α-CsSnBr3 by GW (G0W0@LDA) => calculated direct band gap 1.050 eV
Bi4Se3Te3 (Pm) by PBEsol => ΔHf -0.25 eV per atom
ferroelectric orthorhombic ZrO2 by PBE => D_calc 5.874 g cm⁻³, mean nearest-neighbour (NN) spacing 2.077 Å, unit-cell edge length a 5.324 Å, length of lattice vector b 5.101 Å, cell length c 5.130 Å, average Zr-site bond length (7 nearest neighbors) 2.179 Å [experimental value: a = 5.26, b = 5.068, c = 5.077 Å (diffraction, on the paper's own axes); ZrO2 (phase not stated): density = 6.1 g/cm³ (ceramic, approximate value)]
YLuO3 (yttrium lutetium oxide) (P-3m1), -0.5% biaxial strain in the (0001) plane by PBEsol => cell volume per atom 12.6 Å^3/atom
BeZn3Te4 (beryllium zinc telluride) (P3m1), +3.6% shear strain between [1-100] and [0001] by HSE06 => calculated direct band gap 2.516 eV
TaWMoN3 (R3), +0.75% biaxial strain in the (0001) plane by PET-MAD-S 1.6 (machine-learned potential) (remark: without LO-TO splitting) => highest phonon wavenumber at q = 0 (without LO–TO splitting) 500 cm^-1
rock-salt LaN (Fm-3m) by PET-OMAD-S (machine-learned potential) => bulk modulus B 173 GPa [experimental value: bulk modulus = 135 GPa (rocksalt (B1), powder, 300 K, high-pressure XRD)]
Ge5Si3 (P3m1), +1% biaxial strain in the (0001) plane by HSE06 => calculated Eg 0.78 eV